First-principles data

Calculations on GeY$_{2}$S$_{4}$ [I-4m2] (+2.25% uniaxial strain along [001]) with HSE06@PBE yield a computed electronic band gap of 1.95 eV.
Calculations on TiO2 [P42/nmc] with GW (G₀W₀@LDA) yield a computed electronic band gap of 3.91 eV. In the lab, TiO2 (phase not stated) shows a band gap of 3.2 eV (bulk).
Calculations on GaPtLi$_{2}$ [F-43m] with GGA-PBEsol yield a computed electronic band gap of 0.00 eV.
Calculations on Zn6S3SeTe2 [P3m1] (+1.6% biaxial strain in the (0001) plane, other dimensions held) with LDA yield a computed electronic band gap of 0.23 eV.
Calculations on rock-salt LiBr (at 6 GPa) with HSE06@PBE yield a computed electronic band gap of 6.83 eV. In the lab, LiBr (NaCl structure, Fm-3m) at ambient pressure shows a band gap of 7.6 eV.
With GGA-PBE, we obtain for 4H-SiC [P6$_{3}$mc] (-2.4% uniaxial strain along [0001]) a computed electronic band gap of 2.09 eV. Experimentally, unstrained SiC (4H, P63mc) has a band gap of 3.26 eV (below 5 K).
Calculations on ordered Zr$_{0.5}$Ti$_{0.5}$O$_{2}$ [Cmmm] with GW (G₀W₀@PBEsol) yield a computed electronic band gap of 3.49 eV. In experiments on Zr0.5Ti0.5O2 (alloy, Pbcn), the band gap is 3.65 eV (diffuse reflectance at room temperature).
Calculations on NbTa$_{5}$N$_{6}$ [R3] (at 9 GPa) with GGA-PBE yield a computed electronic band gap of 0.00 eV.